Calculated properties

When orthorhombic cobalt manganese nickel boride (Co2MnNiB2) (Fmm2) is calculated with r2SCAN, the total magnetic moment per atom is 1.08 μB per atom.
We ran r2SCAN on cubic caesium lead chloride (Pm-3m) (in the CsYbCl3 lattice) (remark: without LO-TO splitting) and found that its top zone-centre optical mode is 216 1/cm.
Experimentally, WN (P-6m2) has a volume of 10.23 Å³/atom (diffraction). When delta-tungsten mononitride is calculated with LDA, the cell volume per atom is 9.8 Å^3/atom.
We ran optB86b-vdW on triclinic InB4PSb2As2 (P1) and found that its orientationally averaged effective hole mass (harmonic average) is 0.243 mₑ.
Measurements on Au3Cu (Pm-3m) find a volume of 15.58 Å³/atom (diffraction). We ran r2SCAN on hexagonal Au3Cu intermetallic (P6_3/mmc) and found that its cell volume per atom is 16.1 Å^3/atom.
When tetragonal Rb2MoH4Br2 (I4/mmm) is calculated with r2SCAN, the total magnetic moment per atom is 0.22 μB per atom.
We ran LDA on orthorhombic titanium vanadium carbide (Ti2VC3) (Immm) and found that its cell volume per atom is 9.3 Å^3/atom.
When Mn3HgTe4 (R3m) is calculated with r2SCAN (remark: not the ground state), the orientationally averaged effective hole mass (harmonic average) is 0.156 mₑ and the maximum local spin moment is 4.645 Bohr magnetons.
We ran r2SCAN on Ti2Mo (Cmcm) (remark: without LO-TO splitting) and found that its top zone-centre optical mode is 264 1/cm.
When tetragonal ordered Mg0.8Zn0.2O (I4/m) is calculated with WC, the E_form is -2.61 eV/atom.
When tetragonal titanium gallium antimonide (Ti2GaSb3) (P-4m2) is calculated with PET-OMAD-S (machine-learned potential), the E_form is -0.44 eV/atom.
We ran PBEsol on NaAg3ZrSe4 (P-43m) and found that its orientationally averaged effective hole mass (harmonic average) is 0.604 mₑ, its Hill-averaged shear modulus GH is 10.26 GPa, its polycrystalline Young's modulus (Hill) is 28.12 GPa, its elastic constant C11 is 60.22 GPa and its elastic constant C12 is 24.03 GPa.
When hexagonal cobalt nickel arsenide (CoNiAs) (P-62m) is calculated with r2SCAN, the E_form is -0.09 eV/atom.
We ran HSE06 on monoclinic scandium sesquiselenide (C2/m) and found that its average first-shell bond length around the Se site is 2.718 Å.
We ran HSE06 on monoclinic magnesium zinc cadmium oxide (Mg4ZnCdO6) (C2/m) and found that its E_form is -2.26 eV/atom.
We ran r2SCAN on monoclinic Y2Fe2CSi2 (C2/m) (under an applied pressure of 4.5 GPa) and found that its longest center-to-vertex distance in the Y coordination polyhedron is 2.540 Å and its ΔV/V0 is -3.136 %.